Simulation summary

Compound & Space group & System & Functional & Theoretical bandgap energy [eV] & experiment \\
\hline
Y3AlTe6 & R-3 & at 2 GPa & GW (G₀W₀@HSE06) & 1.11 & - \\
Ag2CdSiSe3Te & Cm & - & r²SCAN0 & 2.06 & - \\
C20H8I2Mn2O8S2 & P-1 & - & rVV10 & 1.66 & - \\
zinc-blende WC & - & - & BEEF-vdW & 0.00 & WC (P-6m2): band gap = 0 eV (a metal, no gap) \\
Nb4CO2N & P4/mmm & - & mTASK & 0.00 & - \\
LaYSc2O6 & P4/mmm & - & mBEEF & 3.06 & - \\
Ni5AgSe & P4/mmm & on the lattice of Pd5AgSe & SG4 & 0.00 & - \\
Ir2Ni & P-3m1 & - & vdW-DF2 & 0.00 & - \\
CdTiO3 & Pna21 & -0.75% biaxial strain in the (010) plane & DFT-PBEsol & 2.36 & unstrained CdTiO3 (Pnma): band gap = 2.8 eV (powder, diffuse reflectance) \\
ZrRuSi & P-62m & +3.6% shear strain between [1-100] and [0001] & DFT-r2SCAN & 0.00 & unstrained ZrRuSi (Fe2P type, P-62m): band gap = 0 eV (a metal, no gap) \\
TiTaIrNi5 & Pmm2 & -1.5% biaxial strain in the (010) plane & SCAN & 0.00 & - \\
Mg4ZnSeTe4 & Cm & +2.25% biaxial strain in the (001) plane & PBEsol+D4 & 1.77 & - \\
body-centered tetragonal In & - & - & SCAN & 0.00 & band gap = 0 eV (a metal, no gap) \\
SiCl3 & R-3 & -1.6% biaxial strain in the (0001) plane & HSE12 & 6.78 & - \\
PdAuCu3 & C2/c & +4.5% shear strain between [010] and [100] & DFT-HSE06 & 0.00 & - \\
Ti2CrAg & P4/mmm & on the lattice of Zr2CrAg & DFT-PBEsol & 0.00 & - \\
Cs2TiBr4I2 & C2/m & on the lattice of Rb2TiBr4I2 & DFT-HSE06 & 2.28 & unstrained Cs2TiBr4I2 (phase not stated): band gap = 1.38 eV \\
niggliite (PtSn) & - & +2.25% biaxial strain in the (11-20) plane, other dimensions held & DFT-PBEsol & 0.00 & unstrained PtSn (B8_1, P63/mmc): band gap = 0 eV (a metal, no gap) \\
PdAgCuS4 & Imma & at 6 GPa & DFT-HSE06 & 0.00 & - \\
In2GeS & Pmn21 & - & DFT-r2SCAN & 0.00 & - \\
LiNO3 & R-3c & - & HSE06@PBE & 5.23 & - \\
LaY2O4 & Cmcm & -1.5% biaxial strain in the (001) plane & DFT-HSE06 & 0.00 & - \\
Mg2Zn3SSe4 & R3m & +3% biaxial strain in the (10-10) plane & TM & 1.50 & - \\
K2InBiCl6 & R3 & - & rMGGAC & 2.87 & - \\